Benchmark for CeFeW3O12 (P-1)

Volume
- calculated, r2SCAN+U: 13.41 Å³/atom
- measured: 13.14 Å³/atom (diffraction)